| Compound | Space group | System | Functional | Result | experiment |
|---|---|---|---|---|---|
| Zr₆Tl₂H | Fm3̄m | - | r²SCAN | Zr 4d projected DOS at the Fermi level (states/eV per Zr atom) 0.63; Tl 6s projected DOS at the Fermi level (states/eV per Tl atom) 0.012; Tl 6p projected DOS at the Fermi level (states/eV per Tl atom) 0.19; H 1s projected DOS at the Fermi level (states/eV per H atom) 0.003 | - |
| clinopyroxene NaScGe₂O₆ | - | - | r²SCAN | volume 12 A^3/atom | volume 12.38 Å³/atom (293 K, diffraction) |
| Ca₄CuIn₃ | P4/mmm | - | r²SCAN | calculated bandgap 0.0 eV | - |
| Y₅Cu₂Ag | I4/mcm | - | r²SCAN | electric field gradient V_zz at Cu 3.50 ×10²¹ V/m²; η_Q(Cu) 0.77; Cu NQCC (absolute value) 18.6 MHz; highest nuclear quadrupole resonance frequency of copper 10.2 MHz | - |
| Cs₃IO₅ | Cmcm | - | HSE | calculated min. direct gap 3.98 eV; calculated band gap with SOC 3.98 eV; calculated E_g^dir (with SOC) 3.98 eV | - |
| PbInSnBr5 | C2/c | 119Sn Mössbauer spectrum | r2SCAN+rVV10 | δ_IS (Sn, rel. to CaSnO₃ or SnO₂) 3.87 mm/s; quadrupole splitting ΔE_Q of Sn 0.67 mm/s; electric field gradient V_zz at Sn -7.97 ×10²¹ V/m²; η_Q(Sn) 0.27 | - |
| Mn3GaVSe8 | R3m | - | HSE | calculated bandgap 0.0 eV | - |
| Ti3O(PO4)3 | P21/m | - | r2SCAN+U | DOS effective mass m_d* of the conduction band 16 m_0; conduction-band effective DOS at 300 K 1.7e+21 cm⁻³; splitting between the lowest CB and the next like-spin CB 0.00 eV; hole effective mass 11 m_0; DOS effective mass m*_DOS (holes) 10 m_0; hole effective density of states (Nv) at 300 K 8.3e+20 cm⁻³ | - |